{"compound": "In2GaAlS6", "space_group": "R3", "system": "R3 order with 88% unlike pairs", "method": "PET-OMAD-S (machine-learned potential)", "Voigt–Reuss–Hill shear modulus [GPa]": 29.65, "Young's modulus (Voigt–Reuss–Hill average) [GPa]": 79.68, "C11 [GPa]": 139.3, "C12 [GPa]": 75.30, "C13 [GPa]": 52.62, "C33 [GPa]": 129.1}
{"compound": "Hf2Ag", "space_group": "I4/mmm", "method": "DFT (r2SCAN)", "cell volume per atom [Å^3/atom]": 20.3}
{"compound": "Zn6S4SeTe", "space_group": "P3m1", "method": "PBE0+D3(BJ)", "calculated lowest direct bandgap [eV]": 1.881}
{"compound": "Pd2Si", "space_group": "P63/mmc", "experiment": "Pd2Si (P-62m): volume = 13.94 Å³/atom (diffraction)", "method": "PET-OMat-S (machine-learned potential)", "cell volume per atom [Å^3/atom]": 14.4}
{"compound": "Ta2NbC3", "space_group": "Immm", "method": "DFT (r2SCAN)", "density of states within about 0.2 eV of the Fermi energy [states/eV per atom]": 0.297}
{"compound": "ScBP2", "space_group": "C2/m", "system": "fixed AlBP2 cell", "method": "DFT (PBE)", "calculated band-gap energy [eV]": 0.00}
{"compound": "RhGe", "space_group": "Pm-3m", "system": "+2.25% shear, axes [110] and [001]", "method": "DFT (PBE)", "density of states within about 0.2 eV of the Fermi energy [states/eV per atom]": 1.194, "Fermi velocity averaged over the Fermi surface [10⁵ m/s]": 3.355, "E_strained − E_unstrained [meV/atom]": 0.756, "shearing stress (τ) [GPa]": 0.830}
{"compound": "Pb2LaTaO6", "space_group": "Pmm2", "method": "DFT (PBE)", "calculated band-gap energy [eV]": 1.85}
{"compound": "AuMg3", "space_group": "P6_3/mmc", "method": "LDA (VWN)", "remark": "doubtful", "density of states within about 0.2 eV of the Fermi energy [states/eV per atom]": 0.301}
{"compound": "rutile VO2", "space_group": "P42/mnm", "method": "DFT (PBE)", "density of states within about 0.2 eV of the Fermi energy [states/eV per atom]": 0.503, "spin polarization P close to the Fermi level [%]": 99.45, "largest on-site spin moment [Bohr magnetons]": 1.198}
{"compound": "CoPtCu6", "space_group": "P-6m2", "method": "MACE-MPA-0 (machine-learned potential)", "remark": "without LO-TO splitting", "ω_max(Γ) [cm^-1]": 235}
{"compound": "TiNb3Co4", "space_group": "P4/mmm", "method": "DFT (LDA)", "density of states within about 0.2 eV of the Fermi energy [states/eV per atom]": 1.653, "spin polarization P close to the Fermi level [%]": -5.85, "largest on-site spin moment [Bohr magnetons]": 0.191}
{"compound": "Al2AsSb", "space_group": "R3m", "method": "rSCAN", "calculated lowest direct bandgap [eV]": 0.960}
{"compound": "MgSiO3", "space_group": "C2/m", "system": "pressure: 6 GPa", "experiment": "MgSiO3 (enstatite, Pbca) at ambient pressure: band gap = 8.8 eV (300 K, normal-incidence specular reflectance)", "method": "PBE0@PBE", "calculated band-gap energy [eV]": 7.38}
{"compound": "TiSiO4", "space_group": "F-43m", "method": "PBE+U", "remark": "doubtful", "directional harmonic mean hole mass ⟨1/m_h*⟩⁻¹ [m_0]": 1.687}
{"compound": "TaAl2", "space_group": "Cmmm", "method": "MACE-MPA-0 (machine-learned potential)", "ΔH_f [eV per atom]": -0.23}
{"compound": "NaBi2", "space_group": "Fd-3m", "method": "PET-OMAD-S (machine-learned potential)", "bulk modulus K [GPa]": 34}
{"compound": "MgZnO2", "space_group": "P3m1", "system": "(0001) plane strained biaxially by -2.25%, remaining dimensions unchanged", "method": "DFT (PBEsol)", "E_strained − E_unstrained [meV/atom]": 12.90, "half-trace of the in-plane stress tensor (compression negative) [GPa]": -7.763}
{"compound": "BiSbSe3", "space_group": "R3m", "system": "uniaxially strained by -1% along [11-20]", "method": "DFT (LDA)", "E_strained − E_unstrained [meV/atom]": 0.622, "uniaxial stress σ (positive in tension) [GPa]": -0.742}
{"compound": "half-Heusler ZrPdSn", "method": "PET-MAD-S 1.6 (machine-learned potential)", "aggregate compressional wave velocity V_P [km/s]": 4.933, "transverse elastic wave velocity in the polycrystal [km/s]": 2.660, "elastic-constant Debye temperature T_D [K]": 318.5}
{"compound": "Co", "space_group": "Im-3m", "experiment": "Co (Im-3m): ordered moment = 1.7 μB (film, for Co)", "method": "WC+SOC", "density of states within about 0.2 eV of the Fermi energy [states/eV per atom]": 1.512, "Fermi velocity averaged over the Fermi surface [10⁵ m/s]": 3.156, "largest on-site spin moment [Bohr magnetons]": 1.809}
{"compound": "Ta3NbP4", "space_group": "Pmmm", "method": "DFT (PBEsol)", "cell volume per atom [Å^3/atom]": 15.8}
{"compound": "clinosafflorite (CoAs2)", "method": "DFT (PBEsol)", "shortest bond length from As to its first coordination sphere [angstrom]": 2.289, "first-shell As bond distance (max.) [angstrom]": 2.482}
{"compound": "PdGa2Si2", "space_group": "P-3m1", "method": "PET-OMAD-S (machine-learned potential)", "remark": "without LO-TO splitting", "ω_max(Γ) [cm^-1]": 429}
{"compound": "4H-SiC", "system": "uniaxially strained by -0.5% along [0001]", "experiment": "unstrained SiC (4H, P63mc): electronic permittivity = 6.56 (in the basal plane)", "method": "DFT (PBEsol)", "lowest zone-centre optic mode frequency (negative when imaginary) [cm^-1]": 188.6, "average ε_∞": 7.168}
{"compound": "Cd3Hg3S5Te", "space_group": "P3m1", "method": "DFT (PBE)", "calculated band-gap energy [eV]": 0.00}
{"compound": "CaAuNiP2", "space_group": "I-4m2", "method": "DFT (PBEsol)", "cell volume per atom [Å^3/atom]": 16.1}
{"compound": "Mn3AgZn2", "space_group": "Cmmm", "method": "DFT (PBEsol)", "density of states within about 0.2 eV of the Fermi energy [states/eV per atom]": 0.913, "spin polarization P close to the Fermi level [%]": -58.14, "largest on-site spin moment [Bohr magnetons]": 3.202}
{"compound": "Pb2BiVO6", "space_group": "P4/mmm", "system": "pressure: 3 GPa", "method": "DFT (PBEsol)", "remark": "not the ground state", "calculated band-gap energy [eV]": 0.00}
{"compound": "TiZr2Ta5Si4", "space_group": "Cmm2", "system": "-3% uniaxial strain along [010]", "method": "PET-MAD-S 1.6 (machine-learned potential)", "E_strained − E_unstrained [meV/atom]": 12.89, "uniaxial stress σ (positive in tension) [GPa]": -8.162}
{"compound": "Pt3CuSe4", "system": "ultrathin sheet", "method": "DFT (PBE)", "remark": "doubtful", "vacuum work function [eV]": 5.40}
{"compound": "Os", "space_group": "P63/mmc", "experiment": "band gap = 0 eV (a metal, no gap)", "method": "DFT (PBE)", "calculated band-gap energy [eV]": 0.00}